{"formula": "rhombohedral Cr2Se3", "xc": "DFT (r2SCAN)", "lattice parameter a [angstrom]": 6.334, "c-axis lattice parameter [angstrom]": 17.66, "experimental value": "a = 6.25, c = 17.28 Å (diffraction)"}
{"formula": "AgF6Rb2Sc", "sg": "R-3", "xc": "DFT (r2SCAN)", "lattice parameter a [angstrom]": 6.266, "c-axis lattice parameter [angstrom]": 15.05}
{"formula": "AgAl3Ga2", "sg": "C2/m", "xc": "hybrid DFT (HSE06)", "theoretical electronic band gap [eV]": 0.00}
{"formula": "S4V5", "sg": "I4/m", "case": "ruthenium at the vanadium position (7-fold site), 20% Ru", "xc": "optPBE-vdW", "mean density of states in a window of roughly ±0.4 eV centred on E_F [states/eV per atom]": 0.674}
{"formula": "(110) HfZnZr4 surface", "sg": "P4/mmm", "case": "8.9 Å film", "xc": "PET-OMat-S (machine-learned potential)", "surface formation energy [J/m²]": 1.46}
{"formula": "Li2Na2P2Sr", "sg": "R-3m", "xc": "DFT (PBEsol)", "remark": "doubtful", "hole conductivity effective mass (directional harmonic mean) [m_0]": 0.406}
{"formula": "HfRh3Ge2", "sg": "P63/mmc", "xc": "rMS-RPBEl", "mean density of states in a window of roughly ±0.4 eV centred on E_F [states/eV per atom]": 0.309}
{"formula": "AgInLaSr", "case": "(110) film, about 8 Å thick, with Zn for the outermost In", "xc": "DFT (PBEsol)", "mean density of states in a window of roughly ±0.2 eV centred on E_F [states/eV per atom]": 0.906}
{"formula": "CaGeO3 perovskite", "sg": "Pnma", "case": "(001) surface, 5.3 Å film", "xc": "DFT (PBEsol)", "surface formation energy [J/m²]": 0.96}
{"formula": "ordered Rb0.5Li0.5Br", "sg": "P4/nmm", "case": "selenium at the bromine position (6-fold site), 1 in 16", "xc": "r2SCAN+D3(BJ)", "net spin magnetic moment per cell [Bohr magnetons]": 1, "maximum site-projected spin moment [Bohr magnetons]": 0.577}
{"formula": "(11-20) Sc3Zr surface", "sg": "P-6m2", "case": "9.8 Å film", "xc": "TM", "mean density of states in a window of roughly ±0.2 eV centred on E_F [states/eV per atom]": 1.754}
{"formula": "(100) Ag2AuSn surface", "sg": "I-4m2", "case": "8.6 Å film", "xc": "HISS", "mean density of states in a window of roughly ±0.2 eV centred on E_F [states/eV per atom]": 0.307}